Measurements on unstrained RuSb2 (marcasite, Pnnm) find a band gap of 0.29 eV (single crystal, electrical resistivity). According to PBEsol, marcasite-type RuSb2 (Pnnm) (+0.75% biaxial strain in the (100) plane) has a calculated E_g of 0.00 eV.
According to WC, Ba2PbTiO6 (Fm-3m) has a calculated E_g of 1.54 eV.
According to PBE, Ta2TiVC4 (P2/m) (+1% biaxial strain in the (001) plane) has a calculated E_g of 0.00 eV.
At the GFN1-xTB (tight binding) level, GeC (P3m1) (-4.5% biaxial strain in the (0001) plane, other dimensions held) shows a calculated E_g of 3.70 eV.
In experiments on BiOI (P4/nmm), the band gap is 1.86 eV. According to WC, tetragonal BiOI (P4/nmm) has a calculated E_g of 1.50 eV.
At the PBEsol level, Tl2ZnHgBr6 (P4/mmm) (at 4.5 GPa) shows a calculated E_g of 0.00 eV.
At the PBEsol0 level, antifluorite K2Te shows a calculated E_g of 3.48 eV.
At the PBE0@PBE level, PbHgI4 (P3m1) shows a calculated E_g of 2.68 eV.